Computed values

* Cu3Sr2O5 in Immm, orthorhombic: BEEF-vdW D(E) averaged from about 0.2 eV below to about 0.2 eV above EF 0.462 states/eV per atom
* PdNi3PtZr in Cm, monoclinic, Cm site ordering, fraction of unlike pairs = 33%: r²SCAN D(E) averaged from about 0.4 eV below to about 0.4 eV above EF 0.935 states/eV per atom, ΔE vs. R3m order 7.582 meV/atom
* AlZnAgPd in F-43m, cubic, lattice fixed to that of PdAgZnIn: PET-OMat-S (machine-learned potential) isotropic shear modulus μ (Hill approximation) 17.69 GPa, Hill-averaged Young's modulus 48.34 GPa, stiffness matrix element C11 69.79 GPa, stiffness matrix element C12 55.71 GPa, stiffness matrix element C44 32.18 GPa, polycrystalline Poisson's ratio ν (Hill average) 0.367
* V2NbGe2Si4 in Fmm2, orthorhombic: GGA-PBEsol (remark: without LO-TO splitting) highest Γ-point phonon frequency 364 cm-1
* Ru8Mo in I4/mmm, tetragonal: AM05 D(E) averaged from about 0.2 eV below to about 0.2 eV above EF 1.105 states/eV per atom
* Al5NiAgRh in P3m1, trigonal, at 6 gigapascals: optB88-vdW computed bandgap energy 0.00 eV
* Pb3CdSe4 in P4/mmm, -4.5% uniaxial strain along [110]: r²SCAN V/N 27.1 Å³/atom
* LiVRhTl in F-43m: GGA-PBEsol (remark: without LO-TO splitting) highest Γ-point phonon frequency 408 cm-1
* Co3FeSc2 in R-3m, rhombohedral: TM D(E) averaged from about 0.2 eV below to about 0.2 eV above EF 0.702 states/eV per atom, spin polarisation in the vicinity of the Fermi level -31.94 %, largest on-site spin moment 2.240 Bohr magnetons
* CuPd6Fe in P4/mmm, tetragonal: PET-OMat-S (machine-learned potential) ΔHf -0.10 eV atom⁻¹
* MgMnSi in P4/nmm: SevenNet-0 (machine-learned potential) (remark: doubtful: it relaxed to a cell whose proportions differ from the given one's by over 8%) isotropic shear modulus μ (Hill approximation) 17.77 GPa, Hill-averaged Young's modulus 49.52 GPa, stiffness matrix element C11 99.99 GPa, stiffness matrix element C12 41.83 GPa, stiffness matrix element C13 83.25 GPa, stiffness matrix element C33 157.6 GPa
* ordered ScSe0.2S0.8 in Immm, orthorhombic: r²SCAN+D3(BJ) ΔHf -2.16 eV atom⁻¹
* SnCaCs2O4 in P1, triclinic: HSE06 ΔE vs. P2/m order -0.297 meV/atom
* AsOF in P21, monoclinic, (010) plane strained biaxially by +1%: AK13 computed Eg (direct) 5.379 eV
* V2O5 in Pbam, orthorhombic: r²SCAN computed bandgap energy 1.55 eV [measured: V2O5 (orthorhombic layered (Pmmn)): optical gap = 2.38 eV (optical reflectance)]
* Pt2TaS2Se4 in P3m1, trigonal: rev-vdW-DF2 V/N 21.1 Å³/atom
* Co7Cr in P4/mmm, tetragonal: TASK magnetic moment per atom 1.88 μB per atom
* CaFeRhP2 in C2: r²SCAN computed bandgap energy 0.00 eV
* V4ZnSnC2 in P-6m2: PET-OMat-S (machine-learned potential) bulk modulus B 144 GPa
* Ti3C2N in Immm, orthorhombic: PET-OMat-S (machine-learned potential) lowest optical-branch frequency at the BZ center (negative for an imaginary mode) 256.4 cm-1
* ZnLiAg8La10 in I4/mmm, tetragonal: SevenNet-0 (machine-learned potential) bulk modulus B 47 GPa
* RuCrMo2N4 in P3m1, trigonal, P3m1 site ordering, fraction of unlike pairs = 4%: PET-OMat-S (machine-learned potential) V/N 9.8 Å³/atom
* Fe7MnTa4Hf4 in P-43m, cubic: r²SCAN D(E) averaged from about 0.4 eV below to about 0.4 eV above EF 0.559 states/eV per atom, spin polarisation in the vicinity of the Fermi level 45.55 %, largest on-site spin moment 1.251 Bohr magnetons
* SnCd2SiAs4 in C2, monoclinic: HSE06 computed bandgap energy 0.88 eV